Calculated properties

InAg3 in No. 164, biaxially strained by -2.4% in the (0001) plane by PET-OMat-S (machine-learned potential) (remark: without LO-TO splitting) → highest-frequency Γ mode without LO–TO splitting 153 cm⁻¹
ordered MgSe0.25Te0.75 in No. 156, biaxially strained by +0.5% in the (0001) plane by PBE (remark: without LO-TO splitting) → highest-frequency Γ mode without LO–TO splitting 292 cm⁻¹
Ni3Pd3FeMn in No. 47, uniaxial strain ∥ [010]: +0.8% by r²SCAN → maximum distance from Mn to its first-shell neighbors 2.757 angstrom, mean transverse strain ε_trans -0.285 %
CGSe in No. 156 by PBEsol → volume per atom 21.8 Å^3/atom; vs observed: CuGaSe2 (I-42d): volume 21.76 Å³/atom (293 K, diffraction)
hexagonal lanthanum sesquioxide in No. 164, under biaxial strain of +3% in the (0001) plane, other dimensions fixed by PBE → directionally averaged hole effective mass (harmonic mean) 1.760 m0
RuCoNi2Si8 in R3m by PBEsol → volume per atom 13.3 Å^3/atom
tetragonal PbTiO3 in P4mm by PBE0 → computed VBM–CBM gap 3.94 eV
tetragonal ZrOS in P4/nmm, -2.4% biaxial strain in the (110) plane by GLLB-SC → directionally averaged hole effective mass (harmonic mean) 0.554 m0
tantalum disulphide, two-dimensional structure, -2.4% in-plane biaxial strain by PBEsol → DOS within ~0.2 eV of EF 0.716 states/eV per atom, strain energy 19.74 meV atom⁻¹, avg. in-plane σ2D (tension > 0) -4.392 N/m
ordered Mg0.75Zn0.25O in No. 221, uniaxial strain ∥ [111]: -4.5% by PBE (remark: doubtful) → directionally averaged hole effective mass (harmonic mean) 0.959 m0
ordered Al0.5In0.5 in No. 123 by r²SCAN → volume per atom 21.2 Å^3/atom
ordered GeS0.125Se0.5Te0.375 in No. 6, uniaxial strain ∥ [010]: +3% by rev-vdW-DF2 → directionally averaged hole effective mass (harmonic mean) 0.356 m0, strain energy 3.131 meV atom⁻¹, uniaxial stress σ (positive in tension) 1.419 GPa
ordered Sn0.125Si0.375Ge0.5 in No. 115 by r²SCAN → computed VBM–CBM gap 0.44 eV
ZnMnO2 in No. 156, biaxially strained by +3% in the (0001) plane by PBEsol → DOS within ~0.2 eV of EF 0.121 states/eV per atom, spin polarization P close to the Fermi level 78.60 %, largest single-site spin moment (m_max) 4.352 μB, strain energy 10.04 meV atom⁻¹, mean in-plane normal stress in the tension-positive convention 4.317 GPa
ordered MgI0.5Br1.5, two-dimensional structure by r²SCAN (remark: doubtful) → ionisation energy 7.03 eV
Nb3HfSi2C6 in No. 156 by r²SCAN → DOS within ~0.4 eV of EF 0.253 states/eV per atom
GeCSi10 in Cm, +3.38% shear strain between [010] and [001] by r²SCAN (remark: without LO-TO splitting) → highest-frequency Γ mode without LO–TO splitting 683 cm⁻¹
1T-niobium(IV) telluride in No. 164 by PBE+D3(BJ) → formation energy -0.42 eV per atom
Ti2Ag5F13 in No. 12, under biaxial strain of +1.5% in the (001) plane, other dimensions fixed by PBEsol (remark: doubtful) → directionally averaged hole effective mass (harmonic mean) 4.046 m0
B1 lithium chloride, P = 6 GPa by CHGNet 0.3.0+D3(BJ) (machine-learned potential) → volume per atom 14.2 Å^3/atom; vs observed: LiCl (Fm-3m) at ambient pressure: volume 17.00 Å³/atom (diffraction)
Si3C2Ge in P3m1, at 2 GPa by LDA → DOS within ~0.2 eV of EF 0.240 states/eV per atom
ordered W0.5Mo0.5SSe in No. 156 by HSE06@PBE → computed Eg (direct) 2.116 eV; vs observed: W0.5Mo0.5SSe (alloy, P63/mmc): optical gap 1.74 eV (nanostructure, UV-Vis absorbance)
InGaSSe in R3m, -0.8% biaxial strain in the (0001) plane by PBE+D3(BJ) (remark: without LO-TO splitting) → highest-frequency Γ mode without LO–TO splitting 297 cm⁻¹
alpha-nickel sulphide in No. 194, biaxially strained by -1% in the (0001) plane by PBEsol → strain component in the direction normal to (0001) 1.007 %